| Formula | Space group | Functional | Volume [Å³/atom] | measured |
|---|---|---|---|---|
| GeMoSi | I4mm, tetragonal | r2SCAN meta-GGA | 14.2 | - |
| F$_{6}$I$_{2}$W | Fmmm, orthorhombic | optB86b-vdW | 21.2 | - |
| sodium aluminum telluride (NaAlTe$_{2}$) | I$\bar{4}$2d, tetragonal | r2SCAN meta-GGA | 33.8 | - |
| Ti-Zn-Al compound Ti$_{2}$ZnAl | P4/mmm, tetragonal | DFT (PBEsol) | 15.2 | - |
| La4Si3 | Cmcm | r2SCAN meta-GGA | 27.5 | - |
| Mg-Ir-Al compound MgIrAl$_{2}$ | Cmcm, orthorhombic | DFT (PBEsol) | 16.8 | - |
| YSF | P63/mmc | r2SCAN meta-GGA | 19.8 | volume = 19.88 Å³/atom (diffraction) |
| lead lutetium indium sulfide (PbLuInS$_{4}$) | Pnma, orthorhombic | HSE06 hybrid DFT | 23.0 | - |